Computed values

[mBJ] Ba2LaRuO6 (R-3), +1% uniaxial strain along [0001] (remark: not the ground state): largest spin moment on one atom = 2.115 μB [experiment: unstrained Ba2LaRuO6 (P-1): ordered moment 1.96 μB (powder, for Ru, neutron diffraction)]
[HSE06 hybrid DFT] KTbS2 (R-3m): largest spin moment on one atom = 5.899 μB
[WC] AgMnInTe3 (P1), (100) in-plane biaxial strain of -3%: largest spin moment on one atom = 4.149 μB
[PBE0] FeO2 (P42nm), [100] axis strained uniaxially by +0.8%: largest spin moment on one atom = 1.877 μB